Calculated properties

Formula & Space group & System & Theory & Remark & Result & experiment \\
\hline
PdCd & #187 & - & PBEsol & - & computed band-gap energy 0.00 eV & - \\
TaW2Nb & Pmmm & - & PBEsol & without LO-TO splitting & top zone-centre optical mode 255 1/cm & - \\
rock-salt NbC & Fm-3m & - & PBEsol & - & near-Fermi-level density of states (DOS, window half-width ≈ 0.2 eV) 0.362 states/eV per atom; ⟨v$_{F}$⟩ 8.192 10⁵ m/s; direction-averaged Drude plasma frequency 7.587 eV; product of resistivity and electron mean free path, averaged over directions 7.063 10⁻¹⁶ Ω m² & - \\
HfNb$_{2}$C & #194 & - & WC & doubtful: it includes the strain energy of another functional's geometry & heat of formation -0.34 eV/atom & - \\
diamond-cubic Ge & Fd-3m & at 3 GPa & PET-OMAD-S (machine-learned potential) & - & volume per atom 21.9 Å3/atom & Ge (Fd-3m) at ambient pressure: volume = 22.64 Å³/atom (298 K, diffraction) \\
ThCr2Si2-type Co$_{2}$SrSi$_{2}$ & #139 & - & PBEsol & - & stiffness matrix element C33 86.90 GPa; stiffness matrix element C44 88.06 GPa; Poisson's ratio from the Hill-averaged bulk and shear moduli 0.193; longitudinal sound velocity v$_{l}$ (polycrystalline) 5.745 km s⁻¹; transverse elastic wave velocity in the polycrystal 3.544 km s⁻¹; Debye characteristic temperature from elastic data 462.6 K & - \\
AlInZnO$_{4}$ & #160 & - & PBEsol & - & theoretical density 5.751 g/cc; avg. NN distance r$_{NN}$ 1.946 Å; a-axis length 3.254 Å; c 25.62 Å; average Zn-site bond length (4 nearest neighbors) 1.976 Å & - \\
AuCu3-type Pt$_{3}$Y & - & -1% (001) biaxial strain & r2SCAN & - & near-Fermi-level density of states (DOS, window half-width ≈ 0.2 eV) 0.663 states/eV per atom; ⟨v$_{F}$⟩ 4.255 10⁵ m/s; direction-averaged Drude plasma frequency 5.036 eV; unscreened plasma energy in the basal plane 5.064 eV; free-carrier plasma energy in the c direction 4.979 eV; product of resistivity and electron mean free path, averaged over directions 10.82 10⁻¹⁶ Ω m² & - \\
Zn$_{2}$CaP$_{2}$ & #164 & at 20 gigapascals & LDA & - & volume per atom 15.1 Å3/atom & Zn2CaP2 (P-3m1) at ambient pressure: volume = 19.31 Å³/atom (diffraction) \\
double perovskite WMgBa$_{2}$O$_{6}$ & - & - & LDA & doubtful & m$_{h}$* (harmonic average over directions) 1.769 m₀ & - \\
LaSi$_{2}$ & #139 & - & PET-OMat-S (machine-learned potential) & - & volume per atom 25.6 Å3/atom & - \\
A-La$_{2}$O$_{3}$ & - & - & PET-MAD-S 1.6 (machine-learned potential) & - & directionally averaged lattice thermal conductivity κ$_{L}$ at 300 K 3.240 W/(m K); phonon thermal conductivity perpendicular to the c-axis at 300 K 3.526 W/(m K); lattice contribution to the c-axis thermal conductivity at 300 K 2.669 W/(m K); direction-averaged lattice contribution to the thermal conductivity at 300 K with every element isotopically pure 3.242 W/(m K) & - \\
ZB GaAs & - & at 6 gigapascals & HSE06@PBE & - & computed smallest direct gap 1.914 eV & GaAs (F-43m) at ambient pressure: band gap = 1.43 eV (bulk) \\
TaN & #194 & - & PBEsol & - & theoretical density 15.47 g/cc; avg. NN distance r$_{NN}$ 2.198 Å; a-axis length 2.945 Å; c 5.574 Å; average Ta-site bond length (6 nearest neighbors) 2.198 Å & a = 3.048, c = 4.918 Å (diffraction); TaN (phase not stated): density = 13.7 g/cm³ (bulk) \\
CsCl-type AgLi & - & - & LDA (VWN) & doubtful & ⟨v$_{F}$⟩ 9.833 10⁵ m/s & - \\
Y$_{2}$C & #166 & +3% (0001) biaxial strain & LDA & - & near-Fermi-level density of states (DOS, window half-width ≈ 0.2 eV) 1.042 states/eV per atom; ⟨v$_{F}$⟩ 2.012 10⁵ m/s; strain-induced change in total energy 23.62 meV/atom; mean in-plane stress σ$_{∥}$ (positive = tensile) 5.329 GPa & - \\
AuAg2Sn & P3m1 & - & r2SCAN & - & ρλ along the c-axis 13.04 10⁻¹⁶ Ω m² & - \\
AlB2-type ScB$_{2}$ & - & - & PBE & - & near-Fermi-level density of states (DOS, window half-width ≈ 0.4 eV) 0.303 states/eV per atom & - \\
Sc3AlN4 & P-6m2 & - & GW (G₀W₀@PBE) & - & computed band-gap energy 2.17 eV & - \\
face-centered cubic Ir & - & - & PET-MAD-S 1.6 (machine-learned potential) & - & volume per atom 14.3 Å3/atom & volume = 14.15 Å³/atom (diffraction) \\
Zn$_{2}$TlY$_{3}$ & #164 & - & PBEsol & - & near-Fermi-level density of states (DOS, window half-width ≈ 0.4 eV) 0.790 states/eV per atom; G$_{Hill}$ 35.12 GPa; Hill Young's modulus E$_{H}$ 89.74 GPa; highest Γ-point phonon frequency of the simulation cell 160.6 1/cm; alloy formation enthalpy from the Pm$\bar{3}$m parent compounds YTl and YZn 6.184 meV/atom; Poisson's ratio from the Hill-averaged bulk and shear moduli 0.278 & - \\
HfSiC$_{2}$ & #115 & +2% (001) biaxial strain & r2SCAN & - & volume per atom 13.3 Å3/atom & - \\
Zn$_{2}$MgO$_{3}$ & #139 & - & SevenNet-l3i5 (machine-learned potential) & - & heat of formation -1.77 eV/atom & - \\
C & Fd-3m & +1% biaxial strain in the (001) plane & Tersoff (force field) & - & strain-induced change in total energy 4.102 meV/atom; mean in-plane stress σ$_{∥}$ (positive = tensile) 11.38 GPa & - \\